Computed values

- HfNb (space group P21/m): AM05 average volume per atom 19.4 Å³ per atom
- Pd3IrGeSi3 (space group R3, #146): r²SCAN+rVV10 average volume per atom 14.1 Å³ per atom
- VSbO5 (space group P4/nmm, #129): rVV10 (remark: doubtful: it relaxed to a cell whose proportions differ from the given one's by over 8%) average volume per atom 13.6 Å³ per atom
- lanthanum scandium indium nitride (LaSc2InN4) (space group I4/mmm, #139): DFT (r2SCAN) average volume per atom 13.8 Å³ per atom
- Zr-Au compound Zr2Au (space group I4/mcm, #140): DFT-PBEsol average volume per atom 20.6 Å³ per atom [measured: Zr2Au (I4/mmm): volume 20.52 Å³/atom (diffraction)]
- CsAgC2 (space group P42/mmc): DFT (r2SCAN) average volume per atom 30.3 Å³ per atom
- Ag2ZnSiO4 (space group Pc, #7), [001] axis strained uniaxially by +0.5%: SG4 average volume per atom 12.8 Å³ per atom [measured: unstrained Ag2ZnSiO4 (Pc): volume 12.98 Å³/atom (diffraction)]
- NbMoAs2 (space group Imm2): PET-OMat-S (machine-learned potential) average volume per atom 17.1 Å³ per atom